compound & symmetry & functional & calculated band gap [eV] & measured \\
\hline
Sc16NiMg7O32 & No. 215 & r2SCAN0 & 6.34 & - \\
ZrMgLi2O4 & No. 44 & hybrid DFT (HSE06) & 4.72 & - \\
MoBi2O6 & No. 41 & hybrid DFT (HSE06) & 3.52 & MoBi2O6 (Pca21): optical gap = 2.72 eV (direct transition assumed, diffuse reflectance Tauc plot) \\
NbCu3Te2Se2 & No. 35 & r2SCAN+rVV10 & 1.11 & - \\
SnBeSb2 & No. 122 & HSE06 with spin-orbit coupling & 0.33 & - \\
ordered Hf0.5Zr0.5O2 & No. 2 & hybrid DFT (HSE06) & 5.37 & - \\
ZnLiNaTe2 & No. 156 & hybrid DFT (HSE06) & 1.82 & - \\
Zn5Se4S & I-4m2 & evGW0 & 3.01 & ZnS0.2Se0.8 (P63mc): band gap = 2.84 eV (nanostructure, UV-vis absorption edge) \\